4H-carborundum(101̄0) surface (space group P6₃mc), 5.4 Å thick hydrogen-passivated film; PBE; surface energy γ relative to the bulk crystal and gas-phase H₂: -0.068 J/m2
hexagonal boron nitride (space group P6̄m2), ultrathin sheet, 1-layer slab; HSE06@PBE; calculated lowest direct band-gap energy E_dir: 6.126 eV [experiment: BN (hexagonal layered, P63/mmc): smallest direct gap 6.36 eV (film, 300 K, photocurrent excitation spectroscopy)]
anti-Ruddlesden-Popper Sr₄Sb₂O; PBE+D4; harmonic average of the effective mass of holes over crystal directions: 0.249 m0
rhombohedral MoCoNiSi₃(112̄0) surface (space group R3m), 7.5 Å thin film; PBE; WF: 4.56 eV
delafossite PtCoO₂(112̄0) surface, 4.2 Å thin film; PET-OMAD-S (machine-learned potential); surface energy: 1.91 J/m2
rhombohedral Co₃PtSi₄ (space group R3); PBEsol; lattice parameter a: 6.350 angstrom; c: 7.883 angstrom; density ρ: 8.764 g/cm^3; mean NN distance: 2.343 angstrom; average distance d_avg from Pt to the 13 nearest atoms: 2.611 angstrom
trigonal Al₃As₂Sb(112̄0) surface (space group P3m1), 8.3 Å thin film; PBE; CBM depth below vacuum: 4.03 eV
rhombohedral Ti₅Al₂C₃ (space group R3̄m), neutral Oᵢ, 40-atom supercell, referenced to the pure elements; PBE (remark: doubtful: it includes the strain energy of another functional's geometry); formation enthalpy: -3.48 eV